Computed values

When AlBN<sub>2</sub> (Pca2<sub>1</sub>, No. 29) (-3% (001) biaxial strain) is calculated with TPSS, the calculated VBM–CBM gap is 4.58 eV.

We ran PBEsol on CoPd (Pmma, No. 51) (+1.5% (001) biaxial strain) and found that its calculated VBM–CBM gap is 0.00 eV. In the lab, unstrained Pd0.5Co0.5 (alloy) shows a band gap of 0 eV (metallic, no gap).

We ran PBEsol on HfNb<sub>2</sub>Ni<sub>4</sub>Si<sub>8</sub>Ta (I4mm, No. 107) (without spin polarization) and found that its calculated VBM–CBM gap is 0.00 eV.

When In<sub>2</sub>S<sub>4</sub>Zn (P6<sub>3</sub>mc, No. 186) is calculated with HSE06@PBE, the calculated VBM–CBM gap is 1.24 eV. Experiment gives it a band gap of 2.5 eV (hexagonal, powder, 300 K, UV-Vis diffuse reflectance).

We ran GW (G0W0 from PBE) on Mo2SSe3 (P3m1) (+1.5% biaxial strain in the (0001) plane) and found that its calculated VBM–CBM gap is 0.90 eV.

We ran HSE06 on MgZn2HgSTe3 (Pm) and found that its calculated VBM–CBM gap is 1.14 eV.

When Cs<sub>3</sub>F<sub>6</sub>Rh (C2/m, No. 12) (-2% [010] uniaxial strain) is calculated with optPBE-vdW, the calculated VBM–CBM gap is 2.23 eV.

We ran r2SCAN on Pd8Ga6SnGe (R3) and found that its calculated VBM–CBM gap is 0.00 eV.

When ClFH<sub>4</sub>K<sub>6</sub> (C2/m, No. 12) is calculated with GW (G0W0 from r2SCAN), the calculated VBM–CBM gap is 6.31 eV.

When BiLaNa<sub>2</sub>S<sub>4</sub> (P-1, No. 2) (-3% [001] uniaxial strain, lateral dimensions fixed) is calculated with HSE06, the calculated VBM–CBM gap is 3.17 eV.

When Ir<sub>3</sub>O<sub>8</sub>Ru (Immm, No. 71) (-1% (100) biaxial strain) is calculated with PBEsol, the calculated VBM–CBM gap is 0.00 eV.

When FeSmSn (P4/nmm, No. 129) is calculated with PBEsol, the calculated VBM–CBM gap is 0.00 eV.

When CaCd<sub>4</sub>O<sub>8</sub>Sr<sub>3</sub> (Pm, No. 6) (cell parameters taken from Sr<sub>3</sub>CaZn<sub>4</sub>O<sub>8</sub>) is calculated with HSE06, the calculated VBM–CBM gap is 2.09 eV.

We ran BLYP on In<sub>2</sub>P<sub>4</sub>Pb<sub>3</sub>Zn<sub>2</sub> (P-3m1, No. 164) and found that its calculated VBM–CBM gap is 0.00 eV.

When IrRh<sub>8</sub>RuV<sub>2</sub> (C2/m, No. 12) (strained +1.2% in shear between [100] and [010]) is calculated with r2SCAN+SOC, the calculated VBM–CBM gap is 0.00 eV.

We ran r2SCAN-L on CaGa<sub>4</sub>Pd<sub>2</sub>Si<sub>2</sub>Sr (C2, No. 5) and found that its calculated VBM–CBM gap is 0.00 eV.